Computed values

A N dopant on an O site (3-fold site) in PdTeO₃ (space group #11) (1 in 18) was studied in HSE06, where its calculated widest gap near the Fermi level equals 1.518 eV, its calculated gap between filled and empty levels equals 1.518 eV, its net spin moment of the cell equals 1 μB and its largest spin moment on one atom equals 0.467 μB. RhBiS (space group P213) was studied in HSE06, where its calculated widest gap near the Fermi level equals 0.919 eV and its calculated gap between filled and empty levels equals 0.919 eV. Al₆As₅Sb (space group #25) was studied in HSE06, where its calculated widest gap near the Fermi level equals 1.490 eV and its calculated gap between filled and empty levels equals 1.490 eV. Within DD-RSH-CAM, barium metaniobate (space group #55) is found to have a calculated widest gap near the Fermi level of 5.157 eV and a calculated gap between filled and empty levels of 5.157 eV. As measured, BaNb2O6 (C2221) has a band gap of 3.84 eV (powder, diffuse reflectance). A Br dopant on a S site (3-fold site) in aluminium sulphide (space group #109) (1 in 24) was studied in HSE06, where its calculated widest gap near the Fermi level equals 4.109 eV and its calculated gap between filled and empty levels equals 0.000 eV. Experimentally, undoped Al2S3 (α, P61) has a band gap of 4.1 eV (300 K). A Sc dopant on a Nb site (site 1 of 2) in β-bismuth orthoniobate (1 in 4) was studied in BEEF-vdW, where its calculated widest gap near the Fermi level equals 1.621 eV and its calculated gap between filled and empty levels equals 0.801 eV. Measurements on undoped BiNbO4 (P-1) find a band gap of 3.36 eV (powder, diffuse reflectance). Within HSE06, a Cs dopant on a K site in K₂CuSb (space group #63) (1 in 16) is found to have a calculated widest gap near the Fermi level of 1.736 eV and a calculated gap between filled and empty levels of 1.736 eV. Within DD-r2SCANH, a Lu dopant on a Ca site (site 1 of 2) in calcium molybdenum oxide (space group #12) (1 in 4) is found to have a calculated widest gap near the Fermi level of 3.922 eV, a calculated gap between filled and empty levels of 1.710 eV, a net spin moment of the cell of 1 μB and a largest spin moment on one atom of 0.469 μB. As measured, undoped CaMoO4 (tetragonal scheelite, I41/a) has a band gap of 4.5 eV (single crystal, optical absorption). Within DD-r2SCANH, a neutral Cs antisite on the K site in CsKMg₂Sb₂ (space group #99) (24-atom cell) is found to have a calculated widest gap near the Fermi level of 1.889 eV and a calculated gap between filled and empty levels of 1.889 eV. Within HSE06, a Fe dopant on a Ge site in hexagonal germanium oxide (1 in 9) is found to have a calculated widest gap near the Fermi level of 2.394 eV, a calculated gap between filled and empty levels of 2.394 eV, a net spin moment of the cell of 4 μB and a largest spin moment on one atom of 3.230 μB. When undoped GeO2 (hexagonal, quartz type, P3121) is measured, the band gap is 6.6 eV. chalcopyrite zinc germanium diarsenide was studied in HISS, where its calculated widest gap near the Fermi level equals 1.508 eV and its calculated gap between filled and empty levels equals 1.508 eV. As measured, it has a band gap of 1.15 eV. Within vdW-DF2, copper(II) molybdate-III (remark: not the ground state; doubtful) is found to have a calculated widest gap near the Fermi level of 1.297 eV.